{"formula": "Pd3CuSn4", "sg": "P-3m1", "xc": "PET-OMat-S (machine-learned potential)", "remark": "without LO-TO splitting", "highest zone-center phonon [cm-1]": 201}
{"formula": "antiperovskite Ca3SnO", "case": "under biaxial strain of +1.5% in the (001) plane, other dimensions fixed", "xc": "GGA-PBE", "remark": "without LO-TO splitting", "highest zone-center phonon [cm-1]": 279}
{"formula": "trigonal Te", "sg": "P3121", "xc": "PBE+D3(BJ)", "remark": "without LO-TO splitting", "highest zone-center phonon [cm-1]": 127, "experiment": "highest zone-centre phonon = 140 cm⁻¹ (trigonal, 300 K, Raman scattering)"}
{"formula": "GaAlP2", "sg": "P3m1", "case": "P = 4 GPa", "xc": "GGA-PBEsol", "remark": "without LO-TO splitting", "highest zone-center phonon [cm-1]": 467}
{"formula": "CdZn5S5Se", "sg": "P3m1", "xc": "MACE-MPA-0 (machine-learned potential)", "remark": "without LO-TO splitting", "highest zone-center phonon [cm-1]": 313}
{"formula": "LaCr2B6", "sg": "Immm", "xc": "GGA-PBEsol", "remark": "without LO-TO splitting", "highest zone-center phonon [cm-1]": 836}
{"formula": "hexagonal diamond Si", "sg": "P63/mmc", "case": "+0.5% (10-10) biaxial strain", "xc": "LAK", "remark": "without LO-TO splitting", "highest zone-center phonon [cm-1]": 519, "experiment": "unstrained Si (4-layer polytype, P63/mmc): highest zone-centre phonon = 516 cm⁻¹ (powder, Raman at room temperature)"}
{"formula": "ScB2", "sg": "P6/mmm", "case": "fixed YB2 cell", "xc": "CHGNet 0.3.0 (machine-learned potential)", "remark": "without LO-TO splitting", "highest zone-center phonon [cm-1]": 368}
{"formula": "AlSb", "xc": "PET-MAD-S 1.6 (machine-learned potential)", "remark": "without LO-TO splitting", "highest zone-center phonon [cm-1]": 305, "experiment": "highest zone-centre phonon = 319 cm⁻¹ (infrared reststrahlen reflectivity)"}
{"formula": "FeZn", "sg": "Pm-3m", "xc": "optB86b-vdW", "remark": "without LO-TO splitting", "highest zone-center phonon [cm-1]": 265}
{"formula": "orthorhombic CrB", "case": "+1% uniaxial deformation along [010]", "xc": "GGA-PBEsol", "remark": "without LO-TO splitting", "highest zone-center phonon [cm-1]": 841}
{"formula": "NaHS", "sg": "P21/m", "case": "sheared by +3.6% between the [001] and [010] axes", "xc": "GGA-PBEsol", "remark": "without LO-TO splitting", "highest zone-center phonon [cm-1]": 2499}
{"formula": "In2PAs", "sg": "P-4m2", "case": "sheared by +2.4% between the [110] and [001] axes", "xc": "PET-OMAD-S (machine-learned potential)", "remark": "without LO-TO splitting", "highest zone-center phonon [cm-1]": 299}
{"formula": "GaAlAsSb", "sg": "R3m", "case": "+2% (10-10) biaxial strain", "xc": "GGA-PBE", "remark": "without LO-TO splitting", "highest zone-center phonon [cm-1]": 308}
{"formula": "galena (PbS)", "sg": "Fm-3m", "xc": "GGA-PBE", "remark": "without LO-TO splitting", "highest zone-center phonon [cm-1]": 45, "experiment": "highest zone-centre phonon = 65.04 cm⁻¹ (300 K, zone-centre TO phonon)"}
{"formula": "NaAlH4", "sg": "I41/a", "case": "-1.5% biaxial strain in the (001) plane", "xc": "GGA-PBE", "remark": "without LO-TO splitting", "highest zone-center phonon [cm-1]": 1765, "experiment": "unstrained NaAlH4 (I41/a): highest zone-centre phonon = 1762 cm⁻¹ (Raman)"}
{"formula": "α-MoTe2", "case": "+3% (0001) biaxial strain", "xc": "LDA", "remark": "without LO-TO splitting", "highest zone-center phonon [cm-1]": 286, "experiment": "unstrained MoTe2 (P63/mmc): highest zone-centre phonon = 290 cm⁻¹ (micro-Raman)"}
{"formula": "NiCuAl", "sg": "I-4m2", "xc": "EAM (force field)", "remark": "doubtful; without LO-TO splitting", "highest zone-center phonon [cm-1]": 260}
{"formula": "Al3AsSb2", "sg": "P3m1", "xc": "GGA-PBE", "remark": "without LO-TO splitting", "highest zone-center phonon [cm-1]": 348}
{"formula": "P", "case": "sheet, +0.8% biaxial strain in its plane", "xc": "GGA-PBE", "remark": "without LO-TO splitting", "highest zone-center phonon [cm-1]": 453}
{"formula": "Na2O", "sg": "Pn-3m", "case": "fixed Ag2O cell", "xc": "GGA-PBEsol", "remark": "without LO-TO splitting", "highest zone-center phonon [cm-1]": 592}
{"formula": "wurtzite InAs", "case": "+2% uniaxial deformation along [1-100]", "xc": "GGA-PBE", "remark": "without LO-TO splitting", "highest zone-center phonon [cm-1]": 198, "experiment": "InAs (P63mc): highest zone-centre phonon = 217.2 cm⁻¹ (nanostructure, 78 K, Raman scattering)"}
{"formula": "MoTiCN", "sg": "P4/mmm", "xc": "PET-OMat-S (machine-learned potential)", "remark": "without LO-TO splitting", "highest zone-center phonon [cm-1]": 548}
{"formula": "Nb3IrSi4", "sg": "Pm", "xc": "PET-OMat-S (machine-learned potential)", "remark": "without LO-TO splitting", "highest zone-center phonon [cm-1]": 407}